Simulation summary

[HSE06@PBE] AsN (Cmc2₁, no. 36), two-dimensional (2D) nanosheet, 3 ML: computed Eg = 2.31 eV
[DFT-PBEsol] Y₃In₂Ga₃N₈ (Cm, no. 8): computed Eg = 1.14 eV
[r²SCAN+D3(BJ)] beta-Si₃N₄, (0001) surface, 4.4 Å thick film: computed Eg = 1.69 eV [experiment: bulk Si3N4 (amorphous): band gap = 5.0 eV (stoichiometric)]
[PBE+D4] Ga2PSb (R3m), (11-20) surface, 8.3 Å film: computed Eg = 0.92 eV
[PBE+D3] 2H-SnS₂, two-dimensional (2D) nanosheet, 4 ML: computed Eg = 1.22 eV [experiment: SnS2 (P-3m1): band gap = 2.27 eV (monolayer)]
[DFT-PBEsol] L12 LaSn3 (Pm-3m): computed Eg = 0.00 eV [experiment: band gap = 0 eV (a metal, no gap)]
[HSE06@PBE] Ge₂Si (C2/c, no. 15), (001) surface, hydrogen-terminated film, 6.5 Å thick: computed Eg = 1.82 eV
[DFT-PBE] TiIrSi₂, (100)-cut slab, ca. 8 Å thick, in the ordered crystal's own setting, outermost Ir sites occupied by Pt: computed Eg = 0.00 eV
[DFT-PBE] h-MgO: computed Eg = 3.43 eV [experiment: MgO (Fm-3m): band gap = 7.77 eV]
[revPBE] MoW₃S₄Se₄, two-dimensional (2D) nanosheet: computed Eg = 1.76 eV
[PBE+D3(BJ)] Janus SnSSe, two-dimensional (2D) nanosheet, layer count 1: computed Eg = 0.92 eV [experiment: SnSSe (alloy, P-3m1): band gap = 1.59 eV (nanostructure, diffuse reflectance)]
[DFT-PBEsol] tetragonal SrTiO₃ (I4/mcm, no. 140): computed Eg = 1.85 eV [experiment: band gap = 3.25 eV (perovskite, single crystal, 8 K, time-gated photoluminescence)]
[LDA (VWN)] 4H-PbI₂: computed Eg = 2.02 eV [experiment: PbI2 (P63mc): band gap = 2.54 eV (nanostructure, 6 nm, 4 K, band-edge exciton photoluminescence peak wavelength)]
[HSE06@PBE] InGa5P3Sb3 (Pm): computed Eg = 0.84 eV
[DFT-PBE] InGa₂PAs₂ (P3m1, no. 156), (112̄0) surface, 10.3 Å thick film: computed Eg = 0.94 eV
[HSE06@PBE] 2H-MoTe2 (P63/mmc), sheet, 1 layer: computed Eg = 1.66 eV [experiment: MoTe2 (P63/mmc): optical gap = 1.1 eV (monolayer, direct)]
[SCAN] Al₆SbAs₅ (P31m, no. 157), (101̄0) surface, 12.2 Å thick film: computed Eg = 1.63 eV
[SCAN] ordered Sc₀.₈Al₀.₂N (C2/m, no. 12), (110) surface, 8.8 Å thick film: computed Eg = 1.00 eV
[DFT-HSE06] Zr4S4TeSe3, sheet: computed Eg = 0.91 eV
[r²SCAN+SOC] face-centered cubic Pd: computed Eg = 0.00 eV [experiment: band gap = 0 eV (a metal, no gap)]
[DFT-PBEsol] Zn₃Ag₅ (Amm2, no. 38): computed Eg = 0.00 eV
[r²SCAN+D3(BJ)] MoSSe (Cm, no. 8): computed Eg = 0.96 eV [experiment: MoSSe (P3m1): band gap = 1.96 eV (film, 1 layer, 13 K, scanning tunnelling spectroscopy)]
[DFT-HSE06] Li₂GaInO₄ (C222₁, no. 20): computed Eg = 3.87 eV
[DFT-HSE06] AlGaP₂O₈ (C2, no. 5): computed Eg = 6.90 eV
[LAK] stishovite (SiO2) (P42/mnm): computed Eg = 6.78 eV [experiment: optical gap = 8.75 eV (single crystal, 290 K, optical absorption threshold)]
[PBE0@PBE] chalcopyrite AgGaS₂, (110) surface, 10.2 Å thick film: computed Eg = 3.40 eV [experiment: bulk AgGaS2 (chalcopyrite, I-42d): band gap = 2.6 eV (direct, approximate)]
[revPBE] thortveitite-type Sc₂Ge₂O₇ (C2/m, no. 12): computed Eg = 4.20 eV
[HSE06@PBE] In4Al2Ga2S3Se5 (Pm): computed Eg = 1.61 eV
[DFT-PBE] fluorite-type LaH₂ (Fm3̄m, no. 225), (110) surface, 9.9 Å thick film: computed Eg = 0.00 eV [experiment: bulk LaH2 (Fm-3m): band gap = 0 eV (metallic, no gap)]
[PBE0@PBE] InAs, (110) film, about 13 Å thick, with Sb for the outermost As: computed Eg = 1.28 eV
[r²SCAN+D3(BJ)] HfSeS (Cm, no. 8): computed Eg = 1.07 eV
[DFT (LDA)] ZrGeTe₄ (Cmc2₁, no. 36), (110) surface, 7.7 Å thick film: computed Eg = 0.39 eV [experiment: ZrGeTe4 (Cmc21): optical gap = 0.5 eV (roughly, an indirect gap, at room temperature, from a Tauc plot, on bulk flakes)]